Calculated properties

According to r2SCAN meta-GGA, HfZnGa in P-6m2, #187 has an ε2^inter(0.5 eV) of 14, an ε2^inter(0.75 eV) of 17, an ε2^inter(1 eV) of 23, an ε2^inter(1.25 eV) of 25, an ε2^inter(1.5 eV) of 24 and an ε2^inter(2 eV) of 19.

At the r2SCAN+U level, MnTcO₄F in C2/m, #12 shows a F 2p orbital occupancy per atom of 5.7 and a normalized first moment of the occupied F 2p projected density of states about the VBM of -3.52 eV.

According to r2SCAN meta-GGA, Au4BiSb in F-43m has a main component Vzz of the EFG tensor at Bi of 0.00 ×10²¹ V/m² and a main component Vzz of the EFG tensor at Sb of 0.00 ×10²¹ V/m².

As measured, Gd2InGe2 (P4/mbm) has a volume of 22.78 Å³/atom (120 K, diffraction). According to r2SCAN meta-GGA, Gd₂InGe₂ in P4/mbm, #127 has a volume per atom of 23.3 Å³/atom.

According to r2SCAN meta-GGA, K₂SrNb₆Cl₁₈ in R-3, #148 has an absolute value of the nuclear quadrupole coupling constant of strontium of 0.678 MHz, a maximum strontium nuclear quadrupole resonance (NQR) frequency of 0.113 MHz, a main component Vzz of the EFG tensor at Nb of -8.03 ×10²¹ V/m², an EFG asymmetry (Nb) of 0.05, an absolute value of the nuclear quadrupole coupling constant of niobium of 62.1 MHz and a maximum niobium nuclear quadrupole resonance (NQR) frequency of 10.4 MHz.

According to r2SCAN+rVV10, C3H8N4O2 in P21/c has an E_above_hull of 324 meV atom⁻¹, a crystal binding energy relative to isolated atoms of 4.14 eV per atom and a ρ of 1.55 g/cm3.

At the r2SCAN meta-GGA level, K2Te2O7 in Imma shows an effective hole mass parallel to b of 1.6 m_e, an effective hole mass along the crystallographic c axis of 2.2 m_e and an effective mass of holes in the a direction of 4.8 m_e.

At the HSE06 hybrid DFT level, Pd2Te3 in Cmcm shows a calculated Eg^dir of 0.99 eV, a calculated band gap in the presence of spin-orbit coupling of 0.47 eV and a calculated direct band gap with SOC of 0.97 eV.

At the r2SCAN+rVV10 level, Tl₃CePu₂S₆ in C2/m, #12 shows an n-type DOS effective mass of 4.7 m_e, an effective density of states in the conduction band at room temperature of 2.5e+20 cm^-3, a gap to the next-higher conduction band in the same spin channel of 0.00 eV, an energy of the opposite-spin conduction band minimum above the CBM of 0.95 eV, a valence band DOS mass of 16 m_e and an effective valence band density of states (300 K) of 1.6e+21 cm^-3.

According to r2SCAN meta-GGA, La4IrIn in C2/c has an In 5s orbital occupancy per atom of 1.2, an In 5s-band center vs. EF (occupied states) of -5.35 eV, an In 5p orbital occupancy per atom of 2.2 and an In 5p-band center vs. EF (occupied states) of -1.22 eV.

According to r2SCAN meta-GGA, Bi₄Cu₄S₉ in Pnma, #62 has a Bi 6s orbital occupancy per atom of 1.9, a normalized first moment of the occupied Bi 6s projected density of states about the VBM of -10.75 eV, a Bi 6p orbital occupancy per atom of 2.2, a Cu 3d orbital occupancy per atom of 9.7, a normalized first moment of the occupied Cu 3d projected density of states about the VBM of -2.01 eV and a S 3p orbital occupancy per atom of 4.7.

According to r2SCAN meta-GGA, La₂CrN₃ in Immm, #71 has a resistivity–mean free path product along the worst axis of 488 ×10⁻¹⁶ Ω m².

At the r2SCAN+rVV10 level, BaAu₂BiSb in P4/nmm, #129 shows an ε2^inter(0.5 eV) of 23, an ε2^inter(0.75 eV) of 24, an ε2^inter(1 eV) of 17, an ε2^inter(1.25 eV) of 16, an ε2^inter(1.5 eV) of 15 and an ε2^inter(2 eV) of 18.

Measurements on GeTe (R3m) find a hole mass of 0.3 m_e (2e+20 carriers per cm³, density-of-states). According to r2SCAN+rVV10, GeTe (germanium telluride) in Pnma, #62 has an effective hole mass along the crystallographic c axis of 0.16 m_e, an effective hole mass parallel to b of 0.21 m_e and an effective mass of holes in the a direction of 1.1 m_e.

At the r2SCAN+rVV10 level, RbFePuS₃ in P2₁/m, #11 shows a net magnetization of 0.072 T and a spin polarisation at the Fermi level of 100 %.

According to r2SCAN+U, RbNiTc2O8 in C2/m has a magnetic moment of 0.08 μ_B/atom.

According to r2SCAN+rVV10, HgGe₂S₂ in R-3m, #166 has an average partial charge on mercury by Bader partitioning of 0.03 e, an average partial charge on germanium by Bader partitioning of 0.74 e and an average partial charge on sulfur by Bader partitioning of -0.76 e.

According to HSE06 hybrid DFT, Ba₆Sn₇S₂₀ in C2/c, #15 has a calculated bandgap of 2.57 eV.

According to r2SCAN+U, BaTi3(BO3)4 in C2 has a main component Vzz of the EFG tensor at Ba of -7.84 ×10²¹ V/m², an EFG asymmetry (Ba) of 0.90, an absolute value of the nuclear quadrupole coupling constant of barium of 44.7 MHz and a maximum barium nuclear quadrupole resonance (NQR) frequency of 25.2 MHz.

According to r2SCAN meta-GGA, Na₄MnNp₃N₈ in P-1, #2 has an effective mass of electrons at an angle of 5° to [101] of 0.34 m_e, an effective mass of electrons at an angle of 3° to [10−1] of 11 m_e and an electron effective mass at 3° from the normal to the ac plane of 30 m_e.

According to r2SCAN+rVV10, Rb₃NbTe₃Se in R3m, #160 (remark: elastically unstable) has a ρ of 4.18 g/cm3.

At the r2SCAN meta-GGA level, La₆Al₂N in Fm-3m, #225 shows a formation energy per atom of -0.53 eV per atom.

According to r2SCAN meta-GGA, Sc2OsZn in P4/mmm has a volume per atom of 17.6 Å³/atom.

In experiments on RbI (Pm-3m), the bulk modulus is 13.7 GPa (extrapolated to zero pressure, where this structure is unstable, at 300 K, by x-ray diffraction under compression, on a polycrystal). In experiments on RbI (Fm-3m), the shear modulus is 5 GPa and the Poisson's ratio is 0.303 (isotropic average of measured elastic constants). In experiments on RbI (NaCl structure, Fm-3m), the Young's modulus is 13.04 GPa (polycrystal, 298 K, Voigt-Reuss-Hill average of single-crystal constants, from single-crystal elastic constants). In experiments on RbI (rock salt, Fm-3m), the density is 3.551 g/cm³ (single crystal, 295 K, X-ray). According to r2SCAN+rVV10, CsCl-type rubidium iodide in Pm-3m, #221 has a shear elastic modulus of 9.4 GPa, a Young's modulus of 23.5 GPa, a Poisson's ratio σ of 0.25, a ρ of 4.23 g/cm3, a bulk modulus of elasticity of 15.6 GPa and a universal anisotropy index A^U of 0.41.

At the r2SCAN meta-GGA level, Cu3Pt3Se8 in R-3m shows a magnetic moment of 0.00 μ_B/atom.

At the r2SCAN+rVV10 level, Ba₂TiSe₃S in Immm, #71 shows a compression modulus of 57 GPa.

At the r2SCAN meta-GGA level, MnZn₂H₅ in Imm2, #44 shows an E_above_hull of 52 meV atom⁻¹, a crystal binding energy relative to isolated atoms of 2.22 eV per atom and a ρ of 4.99 g/cm3.

At the HSE06 hybrid DFT level, FeBr₂·4H₂O in P2₁/c, #14 shows a calculated bandgap of 4.15 eV.

According to r2SCAN+rVV10, CsPuSnTe₃ in P2₁/m, #11 has an average partial charge on cesium by Bader partitioning of 0.78 e, an average partial charge on plutonium by Bader partitioning of 1.60 e, an average partial charge on tin by Bader partitioning of 0.50 e and an average partial charge on tellurium by Bader partitioning of -0.96 e.

According to r2SCAN shifted to the HSE06 gap, Ac₂CuO₄ in I4/mmm, #139 has a refractive index for 589 nm light polarised normal to the c axis of 2.36 and a nc(589 nm) of 2.03.

At the r2SCAN+SOC level, C₁₁H₁₀N₂O₂ in Cc, #9 shows a hole-band spin splitting of 0.00 meV and a spin splitting of the conduction band of 0.00 meV.

According to r2SCAN meta-GGA, MnIr₅ in Cm, #8 has an abs(m_spin) on Mn (SOC) of 3.59 μB.